DFT results

At the r²SCAN level, monoclinic GeAs5 (C2/m, monoclinic) shows a formation energy of 0.16 eV/atom.
At the r²SCAN level, CaFeTeO6 (P312) shows a lattice constant a of 5.095 Å and a lattice constant c of 5.040 Å.
According to r²SCAN, orthorhombic Rh3NiPt3 intermetallic (Cmcm, orthorhombic) (remark: doubtful) has an energy of mixing from Rh3Ni4 and Rh3Pt4 in the I4/mmm structure of -37.33 meV/atom.
At the r²SCAN level, tetragonal CeAu4Zn2 intermetallic (I4/mmm, tetragonal) shows a magnetic moment of 0.14 μB/atom.
According to GGA-PBEsol, monoclinic Sb4As2S3 (C2/m, monoclinic) has a density of 5.445 g/cm³, a mean distance to the nearest neighbour of 2.697 Å, a lattice constant a of 13.19 Å, a lattice constant b of 3.919 Å, a lattice constant c of 9.880 Å and a β of the conventional cell of 118.9 °.
According to GGA-PBEsol, a neutral Cu antisite on the Al site in tetragonal Au7CuAl2 intermetallic (I4/mmm, tetragonal) (30-site supercell, all Δμ = 0 relative to the elemental phases) has a formation energy of 1.26 eV.
According to HISS, the (010) surface plane of orthorhombic Ag2TlAsS4 (I222, orthorhombic) (10.2 Å thick film) has an electron affinity of 3.78 eV.
At the HSE level, a Br substitutional on O (next to 2 Si) in hexagonal Bi2Si3O9 (P6_3/m, hexagonal) (1 in every 18 substituted) shows a substitution energy of 6.86 eV.
At the r²SCAN level, trigonal Ga6N4PAs (P3m1, trigonal) shows a lattice constant a of 3.427 Å and a lattice constant c of 16.99 Å.
According to GGA-PBEsol, trigonal MoSi7C8 (P3m1, trigonal) has a density of states within about 0.4 eV of the Fermi level of 0.120 states/eV per atom.
According to r²SCAN, a neutral missing Co atom (next to 6 Al and 2 Ga) in orthorhombic Co6GaAl5 intermetallic (Cmmm, orthorhombic) (periodic cell with 36 atoms) has a mean outward shift of the defect site's first shell of neighbours of -0.078 Å and a largest shift of a host atom of 0.112 Å.
At the rVV10 level, a sheet of Hf2SnS5Se (Cm) (1 layer) shows a cleavage energy of 0.34 J/m2.
At the r2SCAN+D3(BJ) level, a 2D form of monoclinic Bi4Sb2Se4Te5 (Cm, monoclinic) (2-layer) shows a theoretical smallest direct gap of 0.699 eV.
At the r²SCAN level, a N substitutional on O (3-fold site) in rhombohedral NaNiAsO4 (R-3, rhombohedral) (1 in every 24 substituted) shows a theoretical widest gap near the Fermi level of 1.065 eV and a theoretical gap between filled and empty levels of 0.516 eV.
According to r²SCAN, a neutral native Rb interstitial in cubic rubidium palladium hydride Rb2PdH6 (Fm-3m, cubic) (36-site supercell, all Δμ = 0 relative to the elemental phases) has a formation energy of 0.50 eV.
According to HSE, the (101) surface plane of tetragonal hafnium zirconium carbide HfZr4C4 (I4/m, tetragonal) (11.8 Å thick film) has a density of states within about 0.2 eV of the Fermi level of 0.301 states/eV per atom.
According to HSE, the (110) surface plane of wolframite-type NiWO4 (7.1 Å thick film) (remark: not the ground state) has a largest spin moment on one atom of 1.714 μB.
According to HSE, the (001) surface plane of cubic BaSiF6 (Fm-3m, cubic) (12.8 Å thick film) has a theoretical smallest direct gap of 8.405 eV.
At the r²SCAN level, the (100) surface plane of tetragonal molybdenum aluminum antimonide MoAlSb (I4mm, tetragonal) (5.2 Å thick film) shows a surface energy of 1.74 J/m2.
According to r²SCAN, Si substituting for Sb in NaGeSb (P63mc) (1 in 8) (remark: doubtful) has a substitution energy of 0.82 eV.
According to r²SCAN, the (100) surface plane of tetragonal cadmium mercury telluride CdHg2Te3 (I-4m2, tetragonal) (4.6 Å thick film) has an electron affinity of 3.68 eV.
At the GGA-PBEsol level, neutral N at an interstitial site in tetragonal Ru5CoAl6 intermetallic (P4/mmm, tetragonal) (24-site supercell, all Δμ = 0 relative to the elemental phases) shows a formation energy of 0.47 eV.
Experimentally, In0.5Ga0.5P (alloy, F-43m) has a band gap of 1.9 eV (295 K). According to HSEsol, tetragonal ordered In0.5Ga0.5P (P-4m2, tetragonal) has a theoretical widest gap near the Fermi level of 1.857 eV and a theoretical gap between filled and empty levels of 1.857 eV.
According to GGA-PBEsol, a neutral missing S atom in cubic sodium silver sulfide NaAg3S2 (Fd-3m, cubic) (24-site supercell, all Δμ = 0 relative to the elemental phases) has a formation energy of 1.73 eV.